Calculated properties

PbSnZr2O6 (P4/mmm); DFT-PBE (remark: doubtful); conduction-band effective mass: 0.27 m_e
rock-salt strontium sulfide (No. 225); HSE06@PBE; calculated lowest direct band-gap energy E_dir: 3.988 eV [experiment: smallest direct gap 4.83 eV (NaCl structure, 2 K, at X)]
Hf3ZrN2 (Amm2), at 10 GPa; DFT-PBEsol; average DOS within approximately ±0.2 eV of the Fermi level: 0.425 states/eV per atom
In₃Ga₃S₂Se₄ (No. 8), uniaxial strain ∥ [100]: -2%; rev-vdW-DF2; conduction-band effective mass: 0.09 m_e
BaAgAs (No. 194); DFT-PBEsol; crystallographic density D_x: 6.635 g/cm^3; nearest-neighbor distance averaged over all atoms: 2.906 Å; cell parameter a: 4.566 Å; lattice constant c: 8.876 Å; average distance from the Ba site to its 12 nearest neighbors: 3.446 Å [experiment: a = 4.613 Å (X-ray diffraction)]
WMo3S8 (Pmm2), -1.2% biaxial strain in the (010) plane; PET-OMat-S+D3(BJ) (machine-learned potential); E_strained − E_unstrained: 4.076 meV atom⁻¹; direction-averaged in-plane stress σ_ip (positive for tension): -3.209 GPa
Ca₅Ga₂As₆ (No. 55); MACE-MPA-0 (machine-learned potential); V/N: 24.5 Å3/atom [experiment: volume 23.90 Å³/atom (diffraction)]
Y₂BiNbO₇ (No. 74); DFT-PBE; V/N: 14.1 Å3/atom